PET-MAD-S 1.6 (machine-learned potential) predicts that MgCdSn2O6 in R3 has an arithmetic mean of the Voigt and Reuss shear moduli of 66.58 GPa, an E$_{Hill}$ of 174.3 GPa, a C$_{11}$ of 294.8 GPa, a C$_{12}$ of 139.2 GPa, a C$_{13}$ of 87.62 GPa and a C$_{33}$ of 197.1 GPa.
SevenNet-l3i5 (machine-learned potential) gives Zr2CoCu in Pm an arithmetic mean of the Voigt and Reuss shear moduli of 15.87 GPa, an E$_{Hill}$ of 45.52 GPa, a Poisson's ratio (Voigt–Reuss–Hill average) of 0.434, an isotropic aggregate V$_P$ of 4.277 km/s, a polycrystalline shear wave velocity of 1.463 km/s and a Θ$_D$ (elastic) of 192.4 K.
EAM (force field) predicts that Ni5 Ti1 in F-43m has an arithmetic mean of the Voigt and Reuss shear moduli of 60.96 GPa, an E$_{Hill}$ of 158.8 GPa, a C$_{11}$ of 203.6 GPa, a C$_{12}$ of 98.92 GPa, a C$_{44}$ of 67.48 GPa and a Poisson's ratio (Voigt–Reuss–Hill average) of 0.302.
PET-OMat-S (machine-learned potential) predicts that Mo1 Nb2 W1 in P2/m has an arithmetic mean of the Voigt and Reuss shear moduli of 59.48 GPa, an E$_{Hill}$ of 163.8 GPa, a Poisson's ratio (Voigt–Reuss–Hill average) of 0.377, an isotropic aggregate V$_P$ of 5.146 km/s, a polycrystalline shear wave velocity of 2.287 km/s and a Θ$_D$ (elastic) of 298.8 K.
MACE-MPA-0 (machine-learned potential) gives Bi2InGaO6 in P-6m2 an arithmetic mean of the Voigt and Reuss shear moduli of 44.76 GPa, an E$_{Hill}$ of 120.8 GPa, a C$_{11}$ of 174.7 GPa, a C$_{12}$ of 110.4 GPa, a C$_{13}$ of 113.1 GPa and a C$_{33}$ of 188.1 GPa.
EAM (force field) gives Cu1 Ni2 W1 in Fm-3m an arithmetic mean of the Voigt and Reuss shear moduli of 37.84 GPa, an E$_{Hill}$ of 105.4 GPa, a C$_{11}$ of 170.4 GPa, a C$_{12}$ of 161.0 GPa, a C$_{44}$ of 104.5 GPa and a Poisson's ratio (Voigt–Reuss–Hill average) of 0.393.
MACE-MPA-0 (machine-learned potential) predicts that Al1 Ga2 In2 P5 in R3m has an arithmetic mean of the Voigt and Reuss shear moduli of 36.58 GPa, an E$_{Hill}$ of 94.61 GPa, a C$_{11}$ of 130.5 GPa, a C$_{12}$ of 53.26 GPa, a C$_{13}$ of 44.23 GPa and a C$_{33}$ of 142.2 GPa.
PET-OMAD-S (machine-learned potential) gives Ag2 Mg1 S4 Sn1 in I-4 an arithmetic mean of the Voigt and Reuss shear moduli of 16.39 GPa, an E$_{Hill}$ of 44.87 GPa, a C$_{11}$ of 69.78 GPa, a C$_{12}$ of 51.93 GPa, a C$_{13}$ of 50.27 GPa and a C$_{33}$ of 70.12 GPa.
PET-OMat-S+D3(BJ) (machine-learned potential) predicts that I1 Lu1 P1 Tl1 in R3m has an arithmetic mean of the Voigt and Reuss shear moduli of 21.17 GPa, an E$_{Hill}$ of 50.79 GPa, a C$_{11}$ of 70.77 GPa, a C$_{12}$ of 15.92 GPa, a C$_{13}$ of 10.76 GPa and a C$_{33}$ of 44.53 GPa.
SevenNet-0 (machine-learned potential) gives Mg5 O6 Sn1 in Cm an arithmetic mean of the Voigt and Reuss shear moduli of 33.99 GPa, an E$_{Hill}$ of 88.40 GPa, a Poisson's ratio (Voigt–Reuss–Hill average) of 0.300, an isotropic aggregate V$_P$ of 5.864 km/s, a polycrystalline shear wave velocity of 3.133 km/s and a Θ$_D$ (elastic) of 438.3 K.
bond-order (force field) gives zinc-blende GaAs in F-43m an arithmetic mean of the Voigt and Reuss shear moduli of 40.84 GPa, an E$_{Hill}$ of 103.7 GPa, a C$_{11}$ of 118.2 GPa, a C$_{12}$ of 53.74 GPa, a C$_{44}$ of 47.84 GPa and a Poisson's ratio (Voigt–Reuss–Hill average) of 0.270. In experiments on it, the shear modulus is 46.6 GPa, the Young's modulus is 116 GPa, the C11 is 118.77 GPa (zincblende, single crystal, 298 K, adiabatic), the C12 is 54 GPa (cubic, single crystal, 298 K, adiabatic), the C44 is 59.4 GPa (zinc blende, 300 K) and the Poisson's ratio is 0.24.
PET-MAD-S 1.6 (machine-learned potential) predicts that cubic perovskite LiSrH$_3$ has an arithmetic mean of the Voigt and Reuss shear moduli of 47.39 GPa, an E$_{Hill}$ of 99.92 GPa, a C$_{11}$ of 92.86 GPa, a C$_{12}$ of 9.61 GPa, a C$_{44}$ of 51.68 GPa and a Poisson's ratio (Voigt–Reuss–Hill average) of 0.054.
PET-OMAD-S (machine-learned potential) gives LiLaGeP2 in Pmmm an arithmetic mean of the Voigt and Reuss shear moduli of 18.75 GPa, an E$_{Hill}$ of 51.10 GPa, a Poisson's ratio (Voigt–Reuss–Hill average) of 0.362, an isotropic aggregate V$_P$ of 4.175 km/s, a polycrystalline shear wave velocity of 1.940 km/s and a Θ$_D$ (elastic) of 245.1 K.
PET-OMAD-S (machine-learned potential) predicts that rock-salt ScP in Fm-3m has an arithmetic mean of the Voigt and Reuss shear moduli of 60.15 GPa, an E$_{Hill}$ of 150.1 GPa, a C$_{11}$ of 239.3 GPa, a C$_{12}$ of 28.78 GPa, a C$_{44}$ of 40.60 GPa and a Poisson's ratio (Voigt–Reuss–Hill average) of 0.247.
PBE gives rock-salt CdS in Fm-3m an arithmetic mean of the Voigt and Reuss shear moduli of 33.75 GPa, an E$_{Hill}$ of 87.60 GPa, a C$_{11}$ of 119.1 GPa, a C$_{12}$ of 48.68 GPa and a C$_{44}$ of 32.82 GPa. In experiments on CdS (P63mc), the shear modulus is 15 GPa. In experiments on CdS (hexagonal, P63mc), the Young's modulus is 42 GPa (polycrystal, 293 K).
MACE-MPA-0 (machine-learned potential) gives CdZnSi4O10 in Amm2 an arithmetic mean of the Voigt and Reuss shear moduli of 69.86 GPa, an E$_{Hill}$ of 184.0 GPa, a Poisson's ratio (Voigt–Reuss–Hill average) of 0.317, an isotropic aggregate V$_P$ of 7.628 km/s, a polycrystalline shear wave velocity of 3.947 km/s and a Θ$_D$ (elastic) of 602.3 K.